Computed values

PdNi6In5 (#44)
functional: SevenNet-l3i5 (machine-learned potential)
Voigt–Reuss–Hill shear modulus: 36.91 GPa
E_VRH: 99.93 GPa

Pt3Al (Pm-3m), on the lattice of Pt3In
functional: CHGNet 0.3.0 (machine-learned potential)
Voigt–Reuss–Hill shear modulus: 7.16 GPa
E_VRH: 21.11 GPa
elastic constant C11: 153.7 GPa
elastic constant C12: 129.1 GPa
elastic constant C44: 4.91 GPa
Poisson's ratio (Voigt–Reuss–Hill average): 0.474

Li4Au2PbSn (#160)
functional: MACE-MPA-0 (machine-learned potential)
Voigt–Reuss–Hill shear modulus: 19.50 GPa
E_VRH: 51.91 GPa
elastic constant C11: 95.07 GPa
elastic constant C12: 35.78 GPa
elastic constant C13: 26.58 GPa
elastic constant C33: 92.94 GPa

PbGe3 (#156)
functional: PET-OMAD-S (machine-learned potential)
Voigt–Reuss–Hill shear modulus: 18.38 GPa
E_VRH: 48.70 GPa
elastic constant C11: 73.69 GPa
elastic constant C12: 34.51 GPa
elastic constant C13: 25.83 GPa
elastic constant C33: 98.02 GPa

CdMnO2 (#156)
functional: PET-OMat-S (machine-learned potential)
Voigt–Reuss–Hill shear modulus: 22.10 GPa
E_VRH: 61.67 GPa
elastic constant C11: 131.9 GPa
elastic constant C12: 85.48 GPa
elastic constant C13: 83.95 GPa
elastic constant C33: 114.4 GPa

TlAlTe2 (#140)
functional: LDA
Voigt–Reuss–Hill shear modulus: 18.31 GPa
E_VRH: 46.27 GPa
elastic constant C11: 47.22 GPa
elastic constant C12: 22.54 GPa
elastic constant C13: 20.20 GPa

ordered Sn0.25Si1.25Ge0.5C (#156)
functional: PET-OMat-S (machine-learned potential)
Voigt–Reuss–Hill shear modulus: 61.79 GPa
E_VRH: 158.2 GPa
elastic constant C11: 189.6 GPa
elastic constant C12: 61.60 GPa
elastic constant C13: 83.00 GPa
elastic constant C33: 267.3 GPa

ordered Sn0.5Si0.5O2 (#69)
functional: rigid-ion Morse (force field)
Voigt–Reuss–Hill shear modulus: 15.94 GPa
E_VRH: 45.11 GPa
Poisson's ratio (Voigt–Reuss–Hill average): 0.415
polycrystalline P-wave velocity: 6.625 km s⁻¹
isotropic aggregate V_S: 2.523 km s⁻¹
Debye temperature Θ_D from the average sound velocity: 298.3 K

ordered MoS0.75Se0.5Te0.75 (#6)
functional: PET-OMAD-S+D3(BJ) (machine-learned potential)
Voigt–Reuss–Hill shear modulus: 38.02 GPa
E_VRH: 96.56 GPa
Poisson's ratio (Voigt–Reuss–Hill average): 0.270

SrCaVO4 (I4mm)
functional: MACE-MPA-0 (machine-learned potential)
Voigt–Reuss–Hill shear modulus: 54.91 GPa
E_VRH: 143.9 GPa
elastic constant C11: 177.1 GPa
elastic constant C12: 74.17 GPa
elastic constant C13: 108.9 GPa
elastic constant C33: 222.7 GPa

TaSiC2 (#156)
functional: PET-MAD-S 1.6 (machine-learned potential)
Voigt–Reuss–Hill shear modulus: 95.12 GPa
E_VRH: 248.0 GPa
elastic constant C11: 359.1 GPa
elastic constant C12: 92.68 GPa
elastic constant C13: 161.0 GPa
elastic constant C33: 357.4 GPa

Ni2AuSn (#221)
functional: MACE-MPA-0 (machine-learned potential)
Voigt–Reuss–Hill shear modulus: 30.57 GPa
E_VRH: 85.64 GPa
maximum zone-centre vibrational frequency of the computational cell: 192.6 1/cm
total-energy difference E − E(ordered Fm-3m): 52.91 meV atom⁻¹

La2ScTiO6 (Pm)
functional: PET-OMat-S (machine-learned potential)
Voigt–Reuss–Hill shear modulus: 42.28 GPa
E_VRH: 109.9 GPa
Poisson's ratio (Voigt–Reuss–Hill average): 0.299
polycrystalline P-wave velocity: 5.497 km s⁻¹
isotropic aggregate V_S: 2.942 km s⁻¹
Debye temperature Θ_D from the average sound velocity: 389.3 K

AgAuCo2In8 (#89)
functional: PET-OMat-S (machine-learned potential)
Voigt–Reuss–Hill shear modulus: 15.45 GPa
E_VRH: 42.93 GPa
elastic constant C11: 92.19 GPa
elastic constant C12: 67.17 GPa
elastic constant C13: 47.37 GPa
elastic constant C33: 80.96 GPa

wurtzite aluminium arsenide (#186), on the lattice of GaAs
functional: PBEsol
Voigt–Reuss–Hill shear modulus: 38.02 GPa
E_VRH: 97.74 GPa
elastic constant C11: 132.3 GPa
elastic constant C12: 54.34 GPa
elastic constant C13: 39.55 GPa
lab value: unstrained AlAs (F-43m): shear modulus = 44 GPa, Young's modulus = 116 GPa

SnS2 (stannic sulfide) (#227)
functional: PBE
Voigt–Reuss–Hill shear modulus: 24.58 GPa
E_VRH: 60.30 GPa
elastic constant C11: 59.04 GPa
elastic constant C12: 25.69 GPa
elastic constant C44: 31.87 GPa

WTi3Si4 (#6)
functional: MACE-MPA-0 (machine-learned potential)
Voigt–Reuss–Hill shear modulus: 87.82 GPa
E_VRH: 223.4 GPa

c-elemental silicon
functional: RPBE
Voigt–Reuss–Hill shear modulus: 63.90 GPa
E_VRH: 153.8 GPa
elastic constant C44: 77.00 GPa
isotropic aggregate V_S: 5.355 km s⁻¹
Debye temperature Θ_D from the average sound velocity: 638.9 K
lab value: shear modulus = 63.7 GPa (diamond cubic, 300 K, square root of c44(c11-c12)/2 from single-crystal constants), Young's modulus = 169 GPa (single crystal, bulk crystal), C44 = 79.2 GPa (diamond, single crystal), transverse speed of sound = 5420 m/s (average value), Debye temperature = 640 K

zinc-blende GaAs (F-43m)
functional: PBE
Voigt–Reuss–Hill shear modulus: 40.52 GPa
E_VRH: 99.57 GPa
elastic constant C11: 99.58 GPa
elastic constant C12: 41.97 GPa
elastic constant C44: 50.92 GPa
lab value: shear modulus = 46.6 GPa, Young's modulus = 117 GPa, C11 = 118.1 GPa (zincblende, single crystal, pure), C12 = 53.8 GPa (zincblende, 300 K, recommended value), C44 = 59.2 GPa (cubic, single crystal)

AuCu3Sn4 (Pmma)
functional: PET-MAD-S 1.6 (machine-learned potential)
Voigt–Reuss–Hill shear modulus: 27.49 GPa
E_VRH: 74.18 GPa
Poisson's ratio (Voigt–Reuss–Hill average): 0.349
polycrystalline P-wave velocity: 3.629 km s⁻¹
isotropic aggregate V_S: 1.747 km s⁻¹
Debye temperature Θ_D from the average sound velocity: 215.9 K

LaB6 (lanthanum hexaboride) (#221)
functional: MACE-MPA-0 (machine-learned potential)
Voigt–Reuss–Hill shear modulus: 104.3 GPa
E_VRH: 267.0 GPa
elastic constant C11: 417.9 GPa
elastic constant C12: 94.18 GPa
elastic constant C44: 77.16 GPa
lab value: Young's modulus = 400 GPa, C11 = 453 GPa, C12 = 18.2 GPa (single crystal, 300 K, sound velocity), C44 = 84 GPa (single crystal, 200 K, ultrasonic)

Ti3MoAl8 (#44)
functional: MACE-MPA-0 (machine-learned potential)
Voigt–Reuss–Hill shear modulus: 67.86 GPa
E_VRH: 173.5 GPa
Poisson's ratio (Voigt–Reuss–Hill average): 0.279
polycrystalline P-wave velocity: 7.395 km s⁻¹
isotropic aggregate V_S: 4.096 km s⁻¹
Debye temperature Θ_D from the average sound velocity: 543.9 K

Cs2AgSbI6 (P4/mmm)
functional: PBE
remark: doubtful
Voigt–Reuss–Hill shear modulus: 6.38 GPa
E_VRH: 16.53 GPa
elastic constant C11: 33.48 GPa
elastic constant C12: 12.38 GPa
elastic constant C13: 7.02 GPa
elastic constant C33: 14.57 GPa

Ga2AlB2N5 (#44)
functional: rVV10
Voigt–Reuss–Hill shear modulus: 142.6 GPa
E_VRH: 352.7 GPa

TaCrC2 (P4/mmm)
functional: PET-OMat-S (machine-learned potential)
Voigt–Reuss–Hill shear modulus: 156.7 GPa
E_VRH: 387.4 GPa
elastic constant C11: 444.5 GPa
elastic constant C12: 190.0 GPa
elastic constant C13: 96.68 GPa
elastic constant C33: 544.2 GPa

Ca6O4SeS (P-3m1)
functional: SevenNet-0 (machine-learned potential)
Voigt–Reuss–Hill shear modulus: 43.41 GPa
E_VRH: 108.3 GPa
elastic constant C11: 125.9 GPa
elastic constant C12: 55.03 GPa
elastic constant C13: 38.16 GPa
elastic constant C33: 130.7 GPa

Sn2CGe (P3m1)
functional: MACE-MPA-0 (machine-learned potential)
Voigt–Reuss–Hill shear modulus: 23.89 GPa
E_VRH: 63.89 GPa
elastic constant C11: 90.95 GPa
elastic constant C12: 45.67 GPa
elastic constant C13: 50.47 GPa
elastic constant C33: 120.0 GPa

TlI (Cmcm)
functional: r²SCAN+rVV10
Voigt–Reuss–Hill shear modulus: 8.19 GPa
E_VRH: 21.43 GPa
Poisson's ratio (Voigt–Reuss–Hill average): 0.307

YSc4N5 (I4/m)
functional: PBEsol
Voigt–Reuss–Hill shear modulus: 152.2 GPa
E_VRH: 364.3 GPa
elastic constant C11: 405.5 GPa
elastic constant C12: 99.74 GPa
elastic constant C13: 99.22 GPa
elastic constant C33: 396.0 GPa

NaCl-type tin antimonide
functional: PET-OMAD-S (machine-learned potential)
Voigt–Reuss–Hill shear modulus: 27.15 GPa
E_VRH: 69.89 GPa
elastic constant C11: 126.8 GPa
elastic constant C12: 18.68 GPa
elastic constant C44: 16.45 GPa
Poisson's ratio (Voigt–Reuss–Hill average): 0.287

GeTi2O6 (#5)
functional: MACE-MPA-0 (machine-learned potential)
Voigt–Reuss–Hill shear modulus: 17.03 GPa
E_VRH: 39.50 GPa
Poisson's ratio (Voigt–Reuss–Hill average): 0.160
polycrystalline P-wave velocity: 3.959 km s⁻¹
isotropic aggregate V_S: 2.519 km s⁻¹
Debye temperature Θ_D from the average sound velocity: 313.6 K

AuInSn2 (#99)
functional: PET-OMAD-S (machine-learned potential)
Voigt–Reuss–Hill shear modulus: 6.01 GPa
E_VRH: 17.46 GPa
Poisson's ratio (Voigt–Reuss–Hill average): 0.452
polycrystalline P-wave velocity: 2.652 km s⁻¹
isotropic aggregate V_S: 0.783 km s⁻¹
Debye temperature Θ_D from the average sound velocity: 93.10 K